Within DFT-PBEsol, trigonal AlAs4BGa2 (#156) is found to have a volume of 20 Å³ per atom.
trigonal Cd3SeTe2 (#156) was studied in bond-order (force field), where its volume equals 32 Å³ per atom.
Within PET-OMat-S (machine-learned potential), rutile O2Sn is found to have a volume of 13 Å³ per atom. Measurements on O2Sn (P42/mnm) find a volume of 11.91 Å³/atom (diffraction).
tetragonal ordered Mg0.5Zn0.5O (#123) was studied in PW91, where its volume equals 10 Å³ per atom.
Within MEAM (force field), tetragonal AlPt (#123) (remark: doubtful: it relaxed to a cell whose proportions differ from the given one's by over 8%) is found to have a volume of 14 Å³ per atom.
W4TaMo3 (Pm) was studied in DFT-r2SCAN, where its volume equals 16 Å³ per atom.
Within MACE-MPA-0 (machine-learned potential), CuAgCr2Ti2S8 (Imm2) is found to have a volume of 19 Å³ per atom.
Within DFT-PBE, SrPt5 (P6/mmm) is found to have a volume of 19 Å³ per atom. In the lab, it shows a volume of 18.35 Å³/atom (diffraction).
YLuSc2O6 (R3) was studied in DFT-PBEsol, where its volume equals 13 Å³ per atom.
Within DFT (LDA), cubic CCo3Ir (#221) (remark: doubtful) is found to have a volume of 10 Å³ per atom.
TiMoGe2Si2 (C2) was studied in DFT-PBEsol, where its volume equals 14 Å³ per atom.
trigonal GaHSiSr (#156) was studied in DFT-PBE, where its volume equals 19 Å³ per atom. Experimentally, it has a volume of 19.00 Å³/atom (diffraction).
Within vdW-DF-cx, rock-salt OZn is found to have a volume of 10 Å³ per atom. Experimentally, OZn (P63mc) has a volume of 11.90 Å³/atom (293 K, diffraction).
orthorhombic ordered Mo0.5W0.5O3 (#38) was studied in PET-OMAD-S (machine-learned potential), where its volume equals 14 Å³ per atom.
Within DFT-PBEsol, orthorhombic HfO5W (#51) is found to have a volume of 13 Å³ per atom.
Within DFT-PBE, monoclinic ordered Sn0.25Ge0.75Se0.5Te0.5 (#6) is found to have a volume of 27 Å³ per atom.